Simulation summary

Crystal & Space group & Case & Functional & Remark & Result & experiment \\
\hline
demicheleite-(Cl) (bismuth thiochloride) & - & neutral point defect Ar_i, 24-atom simulation cell & HSE06@PBE & - & calculated widest gap near the Fermi level 2.520 eV; calculated gap between filled and empty levels 2.520 eV & undoped BiSCl (Pnma): band gap 1.89 eV (experimental value quoted from Springer Materials) \\
triclinic InCrBF6 & P1 & point defect O_F (site 4 of 6), 8.33% O doping & r2SCAN meta-GGA & - & calculated widest gap near the Fermi level 0.737 eV; calculated gap between filled and empty levels 0.000 eV & - \\
NiAs-type BaO & P63/mmc & - & DD-r²SCANH & - & calculated widest gap near the Fermi level 4.759 eV; calculated gap between filled and empty levels 4.759 eV & BaO (Fm-3m): band gap 3.95 eV \\
monoclinic Lu2AlNbO7 & Cm & neutral point defect V_O (site 3 of 5), 33-atom simulation cell & DSH & - & calculated widest gap near the Fermi level 4.407 eV; calculated gap between filled and empty levels 4.407 eV & - \\
BaNiO3 & P63mc & Pb substituting for Ni, 1 in 6 & GW (G₀W₀@r²SCAN) & - & calculated widest gap near the Fermi level 3.006 eV; calculated gap between filled and empty levels 3.006 eV & - \\
trigonal BaTlAs & P3m1 & - & r2SCAN meta-GGA & - & calculated widest gap near the Fermi level 1.269 eV; calculated gap between filled and empty levels 1.269 eV & - \\
orthorhombic In5GaP4Sb2 & C222 & neutral point defect P_i, 24-atom simulation cell & HSE06 hybrid DFT & - & calculated widest gap near the Fermi level 0.693 eV; calculated gap between filled and empty levels 0.000 eV & - \\
orthorhombic La3GaO6 & Cmc21 & point defect S_O (site 1 of 4), 1 of 24 replaced & HSE06 hybrid DFT & - & calculated widest gap near the Fermi level 5.139 eV; calculated gap between filled and empty levels 5.139 eV & - \\
orthorhombic caesium lead bromide (CsPbBr3) & Cmcm & - & HSE06 hybrid DFT & - & calculated widest gap near the Fermi level 3.597 eV; calculated gap between filled and empty levels 3.597 eV & - \\
tetragonal MgCdZn2O4 & I-4 & - & HSE12s & - & calculated widest gap near the Fermi level 2.839 eV; calculated gap between filled and empty levels 2.839 eV & - \\
CaGa4O7 & C2/c & H substituting for O (site 3 of 4), 1 in 14 & HSE06 hybrid DFT & - & calculated widest gap near the Fermi level 4.180 eV; calculated gap between filled and empty levels 0.000 eV & - \\
tetragonal Ga2S2Te & I41md & point defect Ca_Ga, 25% Ca doping & B3LYP & doubtful & calculated widest gap near the Fermi level 1.375 eV & - \\